{"formula": "WCl5 adsorption on Si(100)-2×1 with a single Cl on each atom of every dimer", "case": "non-dissociative adsorption, θ = 0.85 nm⁻²", "xc": "r2SCAN+rVV10", "net Bader charge on the adsorbate [e]": 0.00, "vacuum level shift on adsorption [eV]": 0.20, "magnitude of the adsorbate's Hirshfeld spin moment [μB]": 1.00}
{"formula": "Pt5Al3", "sg": "Pbam", "xc": "optB88-vdW//rev-vdW-DF2", "energy of formation [eV/atom]": -0.9, "observed": "formation enthalpy = -0.9121 eV/atom (quoted from the de Boer and Pretorius compilations)"}
{"formula": "TiSi2", "sg": "Fddd", "case": "Br trapped at a vacancy of Ti, Br next to 4 Ti and 10 Si, one Si atom moved from its own site to a site of Ti, including the vacancy's formation, Br taken from HBr with release of H2, removed Ti referred to the pure element", "xc": "r2SCAN+rVV10 on rescaled r2SCAN geometries", "remark": "not checked against measurements", "solution energy (without zero-point energy) [eV]": 5.97, "solution energy (with zero-point energy from r2SCAN) [eV]": 5.98}
{"formula": "sinoite (disilicon dinitride oxide)", "case": "As interstitial, at the global minimum of its migration energy profile", "xc": "DFT (r2SCAN)", "remark": "a rival form or path lies close; not checked against measurements", "lowest principal value of the elastic dipole (positive if it expands the crystal) (charge -1, Fermi level at the valence band top) [eV]": 3.8, "middle principal value of the elastic dipole (positive if it expands the crystal) (charge -1, Fermi level at the valence band top) [eV]": 6.3, "highest principal value of the elastic dipole (positive if it expands the crystal) (charge -1, Fermi level at the valence band top) [eV]": 28.0}